Computed values

formula; symmetry; system; theory; remark; result; experiment
NiU2Ge2; C2/m, No. 12; (11-2) surface plane; DFT (r2SCAN); -; work function φ 3.61 eV; -
Ga4MnCdS8; P-4, No. 81; -; hybrid DFT (HSE06); -; computed band gap E_g 3.42 eV; -
InZnAgSe3; I-42d, No. 122; (106) surface plane; r2SCAN+rVV10; -; surface energy per unit area 0.52 J/m²; -
D019 Fe3Ge; P63/mmc, No. 194; double counting: fixed, kelvin: 600, wavelength: 555; r2SCAN+DMFT at 600 K with a fixed double counting; -; "paramagnetic gap from the DMFT optics calculation 0.0 eV; reflectance at a wavelength of 555 nm from dynamical mean-field theory 56 %; α_DMFT(λ = 555 nm) 75.6 per μm; DMFT optical conductivity integrated up to 0.5 eV, normalized to the band-structure value 76 %; α_sol (flat metal surface, DMFT) 39 %; visible light transmittance of a 10 nm metal film (DMFT) 24 %"; -
Th6Cd23; Fm-3m; -; DFT (r2SCAN); -; bulk modulus 72 GPa; -
CrFeSi2; P21; -; r2SCAN, quasi-harmonic to first order; -; "α_V/3 at 300 K (r2SCAN) 11.1 ppm/°C; mean linear CTE (300–1000 K, r2SCAN) 12.35 ppm/°C; mode-averaged Grüneisen parameter at 300 K calculated with the r²SCAN functional 1.82; isochoric temperature derivative of pressure at 300 K from r2SCAN 5.58 MPa/K"; -
LiWP2O7; C2; -; r2SCAN+U; -; "largest atom-resolved magnetic moment 1.51 μ_B; net magnetization 0.00 T; magnetic energy difference ΔE = E_other − E_FM (lowest-energy other order) -2 meV per magnetic atom"; -
PtCo3Te8; C2/m, No. 12; -; r2SCAN+rVV10; -; bulk modulus 53 GPa; -
CdZnS2; P-4m2; -; DFT (r2SCAN); -; "lattice thermal conductivity along the a axis at 300 K from the Boltzmann transport equation with r2SCAN 14.39 W/m-K; lattice thermal cond. κ_latt ∥ b (T = 300 K, r2SCAN, Boltzmann eq.) 14.39 W/m-K; κ_L,c(300 K) from DFT (r2SCAN) + phonon BTE 13.32 W/m-K; cutoff MFP giving half of the total lattice thermal conductivity at 300 K by the BTE with the r2SCAN meta-GGA 168.6 nm; isotropic average of the lattice thermal conductivity tensor at 300 K without isotopic disorder (phonon Boltzmann equation, r2SCAN meta-GGA) 14.95 W/m-K; proportion of the scattering of heat-conducting phonons due to four-phonon processes at 300 K with the r²SCAN meta-GGA 22.8 %"; -
CdAg2SiTe4; I-4, No. 82; -; lattice dynamics at Γ (perturbation theory in HSE06+D3, with r2SCAN's k-mesh correction); -; "lowest zone-center optical phonon frequency 20 cm^-1; highest Γ-point phonon frequency without LO–TO splitting 364 cm^-1"; -
GaNaP; C2/m, No. 12; -; DFT (r2SCAN); -; volume 21.3 Å³ per atom; -
arsenopyrite-type RuSbTe; -; -; perturbation theory (r2SCAN); -; electronic relative permittivity ε_el provided to AMSET 19.9; -
zinc-blende AlAs; F-43m; -; hybrid DFT (HSE06); -; "computed minimum direct energy gap 2.93 eV; computed band gap including spin-orbit coupling 1.98 eV"; smallest direct gap 3.02 eV (zincblende, 300 K), band gap 2.16 eV
CuBSeS; Cc, No. 9; -; MPB, on r2SCAN with the gap of HSE06; -; minimum pitch between two waveguides at 1550 nm 1339 nm; -
NbHf2C3; P-3m1, No. 164; -; Meep, on r2SCAN; -; "polarization extinction ratio (PER) of the wire grid at 248 nm 36.2 dB; transmittance of the wire-grid polariser at a wavelength of 248 nm 45 %"; -
Zn3Ag2Ba; P6/mmm, No. 191; (11-20) surface plane; DFT (r2SCAN); -; surface energy per unit area 0.67 J/m²; -
Al2CS; I-42d, No. 122; (101) surface plane; DFT (r2SCAN); may be polar; surface energy per unit area 1.83 J/m²; -
Sr4As2O; I4/mmm, No. 139; -; hybrid DFT (HSE06); -; magnetic moment 0.00 Bohr magnetons per atom; -
Hg4In3; P-1; -; Meep, on r2SCAN; -; "polarization extinction ratio (PER) of the wire grid at 365 nm 23.2 dB; transmittance of the wire-grid polariser at a wavelength of 365 nm 77 %"; -
La3Pt4; R-3; -; DFT-PBEsol; -; 300 K nanowire resistivity for a square cross section 8 nm on a side 64.9 μΩ cm; -
Mo4W2Ta3; P-3m1, No. 164; -; the Boltzmann equation for a metal (on r2SCAN's electron-phonon coupling, with PBEsol's spin-orbit correction); -; "r2SCAN electron mean free path at 300 K, including any spin-orbit correction 18.9 nm; phonon-limited electrical resistivity at 300 K 5.73 μΩ cm; r2SCAN resistivity of a square wire of width 8 nm at 300 K, including any spin-orbit correction 15.4 μΩ cm; τ_Drude (300 K, r2SCAN, SOC-corrected where applicable) 22.1 fs; r2SCAN electrical resistivity anisotropy ratio (max/min, including any SOC correction) 1.37; lowest principal value of ρ_e-ph at 300 K from r2SCAN with any correction for spin-orbit interaction 5.21 μΩ cm"; -
MgGeTeO6; P-31c; -; DFT (r2SCAN); -; formation energy per atom -1.81 eV per atom; -
Zr4AsTe5; P3m1, No. 156; -; r2SCAN+rVV10, from the Fermi surface; -; mean intraband plasma frequency 2.71 eV; -
Sc5Si2Sb2; Cmce, No. 64; -; r2SCAN+rVV10; -; bulk modulus 82 GPa; -
KB6 (potassium hexaboride); Pm-3m, No. 221; -; Meep, on r2SCAN; -; "polarization extinction ratio (PER) of the wire grid at 365 nm 8.6 dB; transmittance of the wire-grid polariser at a wavelength of 365 nm 77 %"; -
Ba5Nb3O13; P63/m; -; DFT (r2SCAN); -; "theoretical density 4.81 g/cm3; decomposition energy (negative if stable) 70 meV/atom; cohesive energy 6.20 eV per atom"; -
orthorhombic YF3; Pnma; -; QSGW with the vertex; -; "fundamental gap from vertex-corrected quasiparticle self-consistent GW 13.70 eV; minimum vertical gap E_g,dir at the vertex-corrected QSGW level 13.70 eV"; -
ordered Cd0.2Zn0.8Te; I-4, No. 82; -; hybrid DFT (HSE06); -; computed minimum direct energy gap 2.06 eV; -
Ca2ZnN2; I4/mmm; temperature: 300; hybrid DFT (HSE06); -; lattice thermal conductivity along the c axis at 300 K (BTE, HSE06) 13.84 W/m-K; -
GaInZnTe4; I-4, No. 82; -; HSE06, on the structure from r2SCANh, of the electrons alone, at long wavelengths; -; "HSE06 refractive index 2.874; birefringence Δn calculated with HSE06 0.015"; -
InLa2O; Cmcm, No. 63; (110) surface plane; DFT (r2SCAN); -; work function φ 2.51 eV; -
ordered BeTe0.6Se0.4; I-4m2, No. 119; -; AMSET without the carriers' screening of phonons (r2SCAN's bands fitted to HSE06's, with spin-orbit coupling); -; "μ_p at 600 K from AMSET 59 cm²/(V s); maximum p-type power factor at 600 K from AMSET 11.8 μW/(cm K²); AMSET-predicted Seebeck coefficient α at n_h = 10¹⁹ cm⁻³ and T = 600 K 302 uV/K; maximum p-type thermoelectric figure of merit at 600 K (assumed κ_L) 0.34; hole mobility μ_h at 600 K along the second-highest-mobility axis (AMSET) 71 cm²/(V s); 1/τ_POP (holes, pure crystal, 600 K) 46.8 per ps"; -